## Ga2S3 in P6122
DFT (r2SCAN) results
bulk modulus: 39 GPa
measured: Ga2S3 (Cc): bulk modulus = 49 GPa (powder, high-pressure X-ray diffraction data of Lai et al.)